Calculated properties

formula & space group & case & method & remark & result & expt. \\
\hline
ordered In₀.₅Ga₀.₅Se & No. 160 & - & r2SCAN+D3(BJ) & - & harmonic mean of the directional hole effective masses 0.209 m_0 & - \\
Na₃SbS₄ & No. 217 & P = 2 GPa & r2SCAN & - & electron effective mass 0.87 m_0 & - \\
Li3Cr3NiO8 & R-3m & - & PBE+U & - & net magnetic moment μ 0.60 Bohr magnetons per atom & - \\
Bi₂Na₂SO₃ & No. 44 & P = 1 GPa & PBE & - & average volume per atom 20.1 Å3/atom & - \\
Nb₂VTaS₈ & - & two-dimensional crystal, in-plane εxx = εyy = +1.2% & WC & - & workfunction 5.54 eV & - \\
SnTiBa₂O₆ & No. 123 & under biaxial strain of -0.75% in the (001) plane & PET-OMat-S (machine-learned potential) & - & elastic strain energy 1.430 meV/atom; mean in-plane stress σ∥ (positive = tensile) -2.234 GPa & - \\
ZnCd₃S₃Se & No. 6 & under uniaxial strain of +2.25% in the [010] direction & PBEsol & - & average volume per atom 24.3 Å3/atom & - \\
ZrO2 & P42/nmc & -1% biaxial strain in the (001) plane & PBE & - & min. optical phonon freq. at Γ (imag. as negative) 94.65 1/cm; average ε∞ 5.469; long-wavelength refractive index n∞ averaged over polarisation directions 2.339; optical anisotropy Δn (ne − no) -0.134 & ZrO2 (tetragonal, P42/nmc): refractive index = 2.05 (film, visible region, approximate); unstrained ZrO2 (baddeleyite, P21/c): size of the birefringence = 0.07 (single crystal, at 589 nm); unstrained ZrO2 (tetragonal, P42/nmc): electronic permittivity = 4.9 (average over directions) \\
GaAl4P5 & Imm2 & - & r2SCAN & doubtful & electron effective mass 0.33 m_0 & - \\
SnSi₃CGe₃ & No. 160 & - & PBE & - & average volume per atom 20.2 Å3/atom & - \\
Ga₃PAs₂ & No. 9 & under biaxial strain of +0.75% in the (010) plane & PBE0@PBE & - & calculated min. direct gap 2.214 eV & - \\
CuLaS₂ & No. 14 & - & HSE06 & - & calculated bandgap energy 2.21 eV & - \\
FeCo2Pt & Pmm2 & - & MACE-MPA-0 (machine-learned potential) & - & G_Hill 67.84 GPa; VRH Young's modulus 182.1 GPa; Poisson's ratio from the Hill-averaged bulk and shear moduli 0.342; longitudinal wave velocity of the polycrystalline aggregate 4.833 km/s; polycrystalline transverse sound velocity 2.368 km/s; ΘD (elastic) 339.8 K & - \\
InBNP & P3m1 & - & PET-OMAD-S+D3(BJ) (machine-learned potential) & - & average volume per atom 14.8 Å3/atom & - \\
ordered Ge₀.₂₅Si₀.₇₅ & No. 160 & under biaxial strain of +3% in the (0001) plane & Tersoff (force field) & - & average volume per atom 21.6 Å3/atom & - \\
Mn₃NiLi₂O₈ & No. 166 & under biaxial strain of +1% in the (0001) plane & r2SCAN & not the ground state & largest on-site spin moment 2.591 Bohr magnetons & unstrained LiNi0.5Mn1.5O4 (cation-ordered cubic spinel, P4332): ordered moment = 2.8 μB (for Mn, 5 K, neutron powder diffraction) \\